- YSF in #198: an estimate of Ce³⁺'s light (PBEsol ΔSCF and a learned potential's force constants, scaled to measurement) estimated Ce³⁺ 5d→4f emission energy 3.29 eV
- TlCaI3 in Cmcm: an estimate of Ce³⁺'s light (PBEsol ΔSCF and a learned potential's force constants, scaled to measurement) estimated Ce³⁺ 5d→4f emission energy 3.10 eV
- CaSiN2 in P212121: an estimate of Ce³⁺'s light (PBEsol ΔSCF and a learned potential's force constants, scaled to measurement) estimated Ce³⁺ 5d→4f emission energy 2.37 eV